Simulation summary

Q: What does DFT (LDA) give for ZrS2 (space group R-3m, no. 166)?
A: The atomic volume is 21.7 A^3/atom.

Task: estimate the EAM (force field) result for Fe3CoPdCu (space group P3m1, no. 156).
Answer: atomic volume 12.2 A^3/atom

Q: What does DFT-r2SCAN give for MgCd5Se6 (space group P-62m)?
A: The atomic volume is 27.2 A^3/atom.

Task: estimate the DFT-r2SCAN result for Zr2Si (space group I4/mcm, no. 140) (+2.4% [110] uniaxial strain).
Answer: atomic volume 19.7 A^3/atom
In experiments on unstrained Zr2Si (I4/mcm), the volume is 19.29 Å³/atom (diffraction).